ZnGaAsS (R3m), (0001)-plane biaxial strain: +1.5% by HSE -> calculated Eg^dir 1.893 eV
ordered Ga0.25Al0.75P0.75Sb0.25 (Cm), at p = 2 GPa by MN12-SX -> calculated Eg^dir 1.077 eV
AlB4N5 (I-4), +1.5% biaxial strain in the (001) plane by DSH -> calculated Eg^dir 6.988 eV
ordered AlP0.5As0.5 (P3m1), (0001)-plane biaxial strain: +2.4% by LDA+SOC -> calculated Eg^dir 1.414 eV
lutetium oxysulphide (Lu2O2S) (P63/mmc) by r²SCAN -> calculated Eg^dir 3.410 eV; vs experimental value: Lu2O2S (P-3m1): band gap = 4.48 eV (powder, diffuse reflectance)
magnesium diazide (MgN6) (Fddd) by HSE12s -> calculated Eg^dir 5.723 eV
alpha-B (R-3m), +0.75% uniaxial strain along [11-20] by r2SCAN0 -> calculated Eg^dir 3.270 eV; vs experimental value: B (amorphous): smallest direct gap = 1.38 eV (film, from spectral dependence of imaginary permittivity, optical constants)
RbAgTe (P-6m2), at the lattice parameters of CsAgTe by HSE -> calculated Eg^dir 1.141 eV
ScGaAl2N4 (P3m1), -0.5% uniaxial strain along [0001] by WC -> calculated Eg^dir 3.101 eV
ordered HgSn0.5Ge0.5P2 (I-4) by mBEEF -> calculated Eg^dir 0.224 eV
ordered Sc0.5Al0.5N (Pmm2) by HISS -> calculated Eg^dir 2.592 eV
zinc-blende cadmium(II) telluride, under uniaxial strain of +1.6% in the [110] direction, other dimensions fixed by DD-RSH-CAM+SOC -> calculated Eg^dir 1.415 eV; vs experimental value: unstrained CdTe (zinc blende, F-43m): band gap = 1.5 eV